Calculated properties

compound  symmetry  system  functional  remark  result  experiment
rhombohedral Ru₂RhAl₄  #166  -  r2SCAN  -  density of states N(E) averaged over approximately EF ± 0.2 eV 0.386 states/eV per atom  -
triclinic C₆H₆BIO₂  #2  P = 1.5 GPa  HSE06+D3  -  atomic volume 11 Å³ per atom  C6H6BIO2 (P-1) at ambient pressure: volume 12.37 Å³/atom (193 K, diffraction)
CoPdGeSi3  R3m  -  PBEsol  -  B0 151 GPa  -
orthorhombic C₅H₅BrClN  #29  P = 1.5 GPa  HSE06+D3(BJ)  -  computed band-gap energy 4.0 eV  -
orthorhombic ordered Sc₀.₆In₀.₄N  #71  -  PBEsol  without LO-TO splitting  ω_max(Γ) 597 cm-1  -
orthorhombic LaZn₄Ga₂  #65  P = 5 GPa  HSE06  -  θD from elastic constants 340.8 K  -
tetragonal LuCo₂Ni  #123  -  WC  -  density of states N(E) averaged over approximately EF ± 0.2 eV 1.127 states/eV per atom; average Fermi velocity 2.313 10⁵ m/s; degree of spin polarisation around EF -83.16 %; maximum site-projected spin moment 1.280 μ_B  -
tetragonal Lu₂CuO₄  #139  -  SevenNet-l3i5 (machine-learned potential)  -  B0 160 GPa  -
trigonal Co₂PtNi₃  #156  biaxial ε∥ = -1.2%, (0001) plane  r2SCAN  -  magnetic moment per atom 1.0 Bohr magnetons per atom  -
rhombohedral Sr₂Cu₂Al  #166  -  r2SCAN+SOC  -  atomic volume 29 Å³ per atom  -
cristobalite-like GeSe₂  #122  -  r2SCAN  -  polycrystalline shear modulus in the Voigt-Reuss-Hill approximation 12.96 GPa; VRH Young's modulus 31.88 GPa; elastic stiffness coefficient c11 37.50 GPa; elastic stiffness coefficient c12 -0.85 GPa; elastic stiffness coefficient c13 20.67 GPa  GeSe2 (amorphous): shear modulus 10 GPa, Young's modulus 27.5 GPa
Sn5S4Se6  P3m1  -  LC-ωPBE  -  computed lowest direct bandgap 6.011 eV  -
Hf3Ta3In2  I4mm  -  MACE-MPA-0 (machine-learned potential)  -  lowest optical-branch frequency at the BZ center (negative for an imaginary mode) 60.65 cm-1  -
triclinic C₁₀H₄Cl₅NO₂S  #2  -3% uniaxial deformation along [001]  rev-vdW-DF2  -  E_strain 0.437 meV per atom; tension-positive uniaxial stress -0.322 GPa  -
monoclinic TiMnO₄  #14  biaxial ε∥ = +2%, (001) plane  r2SCAN  -  magnetic moment per atom 0.0 Bohr magnetons per atom  -
triclinic BaAg₂TiTeS₂Se  #1  -  SevenNet-l3i5 (machine-learned potential)  -  polycrystalline shear modulus in the Voigt-Reuss-Hill approximation 6.93 GPa; VRH Young's modulus 18.62 GPa; Poisson's ratio (Hill) 0.343; longitudinal wave velocity of the polycrystalline aggregate 2.458 km s⁻¹; transverse wave speed cT in a polycrystalline solid 1.201 km s⁻¹; θD from elastic constants 130.7 K  -
Nb2MoAl  P42/mmc  -  PET-MAD-S 1.6 (machine-learned potential)  -  B0 162 GPa  -
MgZnS2  Pmc21  -  PET-OMAD-S+D3(BJ) (machine-learned potential)  -  atomic volume 20 Å³ per atom  -
rhombohedral Ca₂Cu₃As  #166  -  PET-OMat-S (machine-learned potential)  -  atomic volume 18 Å³ per atom  -
orthorhombic Sr₃In₂SnGe  #44  -  PBEsol  -  atomic volume 31 Å³ per atom  -
rhombohedral MgCd₆S₃Se₄  #160  -  PET-OMAD-S (machine-learned potential)  without LO-TO splitting  ω_max(Γ) 285 cm-1  -
triclinic C₅H₆N₂Se₄  #2  P = 6 GPa  rVV10  -  density of states N(E) averaged over approximately EF ± 0.4 eV 0.090 states/eV per atom  -
trigonal In₂Fe₂STe₃  #156  -  r2SCAN+D3(BJ)  -  enthalpy of formation -0.1 eV/atom  -
monoclinic NbVTi₄Si₂C₈  #6  -  PET-OMat-S (machine-learned potential)  -  atomic volume 12 Å³ per atom  -